Calculated properties

We ran HSE06 hybrid DFT on neutral antisite gallium on the tin sublattice (4-fold site) in Sr2Cu4GaSn3 (P-4m2) (vs. pure elements, 30 atoms/cell) (remark: doubtful: it includes the strain energy of another functional's geometry) and found that its E_form is 0.08 eV.
We ran PBEsol+DMFT on BaCdCu4O6 (C2/m) and found that its maximum dynamically screened moment of a d shell in the paramagnetic state is 0.793 Bohr magnetons and its largest equal-time local magnetic moment of any d shell is 0.921 Bohr magnetons.
We ran r2SCAN meta-GGA on the (010) surface plane of SrCa5Zn6 (Cmmm) (film thickness 7.8 Å) and found that its surface energy σ is 0.77 J/m2.
We ran DFT-LDA on LaNi3PtGa6 (Amm2) and found that its DOS within ~0.4 eV of E_F is 0.406 states/eV per atom.
When tin at the silicon position in HfGe2Si3N8 (R-3m) (substituted fraction x = 1/6) is calculated with evGW0@r2SCAN, the theoretical widest gap in the density of states around E_F is 2.363 eV and the theoretical energy gap between occupied and unoccupied states is 2.363 eV.
When the (11-20) surface of Sc2N (P63mc) (9.6 Å film) is calculated with optB88-vdW (remark: doubtful: it includes the strain energy of another functional's geometry), the surface energy σ is 1.90 J/m2.
We ran GAM on aluminum at the zinc position in ZnTiSiO5 (Cc) (substituted fraction x = 1/4) (remark: doubtful: it includes the strain energy of another functional's geometry) and found that its substitutional energy is -1.06 eV.
When the (110) surface of Mg3AgCu2 (P4/mmm) (6.6 Å film) is calculated with DFT-LDA, the theoretical bandgap is 0.00 eV.
When the (11-20) surface plane of Ba2AgSi (R3m) (film thickness 4.6 Å) is calculated with MACE-MPA-0 (machine-learned potential), the surface energy σ is 0.49 J/m2.
We ran PET-MAD-S 1.6 (machine-learned potential) on Cd substituting for Al (12-fold site) in CaRhAl5 (P4/mmm) (1 in 20) and found that its substitutional energy is 0.26 eV.
When a neutral platinum interstitial in Pt5Se8Te2 (P-3m1) (45 atoms per supercell) is calculated with r2SCAN+D3(BJ), the DOS within ~0.4 eV of E_F is 0.289 states/eV per atom.
When BeZn4S3Te2 (R3m) is calculated with DFT (PBEsol) (remark: without LO-TO splitting), the ω_max(Γ) is 503 cm⁻¹.
We ran DFT (PBEsol) on SrFe12O19 (P63/mmc) (remark: doubtful) and found that its DOS within ~0.4 eV of E_F is 0.711 states/eV per atom, its spin polarization near the Fermi level is -70.40 % and its largest local spin magnetic moment μ_spin is 3.208 Bohr magnetons.
When MgCd2O3 (Cc) is calculated with evGW0@r2SCAN, the theoretical E_g (direct) is 1.906 eV.
We ran HSE06 hybrid DFT on C40 niobium digermanide and found that its theoretical bandgap is 0.00 eV. In the lab, it shows a band gap of 0 eV (a metal, no gap).
We ran r2SCAN meta-GGA on Au substituting for Si in 2H-SiC (P63mc) (4.17% Au) and found that its lattice constant a is 3.093 angstrom, its c-axis length is 5.085 angstrom, its average nearest-neighbor distance at the 4-coordinate dopant site is 2.138 angstrom and its change in average atomic volume is 1.919 %.
We ran r2SCAN meta-GGA on the (100) surface of RhNi (I41/amd) (5.4 Å film) and found that its DOS within ~0.2 eV of E_F is 1.417 states/eV per atom, its spin polarization near the Fermi level is -43.06 % and its largest local spin magnetic moment μ_spin is 0.929 Bohr magnetons.
We ran rVV10 on nitrogen at the sulfur position (next to 1 Mo and 2 Nb) in NbMo2ReS8 (Pmm2) (substituted fraction x = 1/16) and found that its DOS within ~0.4 eV of E_F is 0.444 states/eV per atom.
We ran DFT (PBEsol) on PdNiSn4 (P2_1/c) and found that its mean atomic volume is 20.7 A^3/atom.
We ran WC on cadmium at the manganese position in V3CrMn (C2/c) (substituted fraction x = 1/6) (remark: doubtful: it includes the strain energy of another functional's geometry) and found that its substitutional energy is 2.78 eV.
We ran HISS on Pt7Pd2 (P-31m) and found that its DOS within ~0.2 eV of E_F is 1.244 states/eV per atom.
We ran DFT (PBEsol) on a neutral silicon vacancy in Ni7Si (Fm-3m) (32 atoms per supercell) and found that its DOS within ~0.4 eV of E_F is 1.309 states/eV per atom, its spin polarization near the Fermi level is -39.71 % and its largest local spin magnetic moment μ_spin is 0.522 Bohr magnetons.
When SrMgGa4 (P6/mmm) is calculated with SevenNet-0 (machine-learned potential), the isotropic shear modulus μ (Hill approximation) is 7.97 GPa, the E_Hill is 22.30 GPa, the C11 is 48.73 GPa, the C12 is 34.09 GPa, the C13 is 29.92 GPa and the C33 is 45.94 GPa.
We ran MS1 on Zr2Ni2GaSb (I-42d) (remark: doubtful: it includes the strain energy of another functional's geometry) and found that its ΔH_f is -0.80 eV/atom.
When V3Pd6CuAg2 (Cmmm) is calculated with PBEsol+DMFT, the maximum dynamically screened moment of a d shell in the paramagnetic state is 0.862 Bohr magnetons, the largest equal-time local magnetic moment of any d shell is 2.140 Bohr magnetons and the quasi-particle mass in units of the bare band mass is 1.573.
When chlorine at the carbon position in Hf4GaGeC2 (P-6m2) (substituted fraction x = 1/8) is calculated with r2SCAN meta-GGA, the DOS within ~0.4 eV of E_F is 0.339 states/eV per atom.
When Hf2Nb2Ta3TiC8 (P1) is calculated with HSE12+SOC, the theoretical bandgap is 0.00 eV.
When the (110) surface plane of OsRuP4 (P2/m) (film thickness 5.0 Å) is calculated with vdW-DF-cx (remark: doubtful: it includes the strain energy of another functional's geometry), the surface energy σ is 1.39 J/m2.
We ran HSE06 hybrid DFT on a neutral oxygen vacancy in Mg2ZrO4 (Fd-3m) (28 atoms per supercell) and found that its theoretical widest gap in the density of states around E_F is 3.223 eV and its theoretical energy gap between occupied and unoccupied states is 2.470 eV.
When a neutral indium vacancy (site 5 of 6) in In6PSb5 (Cm) (vs. pure elements, 36 atoms/cell) is calculated with PET-OMat-S (machine-learned potential), the E_form is 2.07 eV.
When bismuth at the hafnium position in hafnium oxide (HfO2) (P4_2/nmc) (substituted fraction x = 1/16) is calculated with HSE06 hybrid DFT (remark: doubtful: two programs disagree under PBEsol), the substitutional energy is 9.13 eV.
When the (010) surface of Ba5ZnIn2 (Pbam) (21.2 Å film) is calculated with DFT (PBEsol), the surface energy σ is 0.36 J/m2.